Hg₂Ge₂P₃Bi (C2) by GGA-PBEsol -> average volume per atom 24.7 Å³ per atom
Ag7AuSn2Sb2 (Fmm2) by GGA-PBEsol -> average volume per atom 20.1 Å³ per atom
Mg2Ga3 (R-3m) by HSE -> average volume per atom 19.2 Å³ per atom
KLiPtF₆ (P312) by GGA-PBEsol -> average volume per atom 15.5 Å³ per atom
PbTe (P6₃/mmc), -1.2% (112̄0) biaxial strain by r²SCAN -> average volume per atom 35.0 Å³ per atom; vs experimental value: unstrained PbTe (Fm-3m): volume 33.73 Å³/atom (diffraction)
Mg₂La₃Sn (Cmmm) by SG4 -> average volume per atom 29.6 Å³ per atom
Cd₂SnSiBi₄ (I4̄2m) by r2SCAN+SOC -> average volume per atom 36.4 Å³ per atom
Ti₂VB₆ (P6/mmm) by MS2 -> average volume per atom 8.2 Å³ per atom
NaGaGeO₄ (I4̄) by r2SCAN+rVV10 -> average volume per atom 13.9 Å³ per atom
Sn₃As₂SeS₅ (P1), -1% (010) biaxial strain by PET-OMAD-S (machine-learned potential) -> average volume per atom 24.7 Å³ per atom
Pt₂NiAl₃ (R3m), -0.5% (112̄0) biaxial strain by SevenNet-l3i5 (machine-learned potential) -> average volume per atom 17.0 Å³ per atom
rhombohedral BaBiO3 (R-3), +0.8% uniaxial strain along [0001] by r²SCAN -> average volume per atom 16.6 Å³ per atom; vs experimental value: unstrained BaBiO3 (R-3): volume 16.58 Å³/atom (diffraction)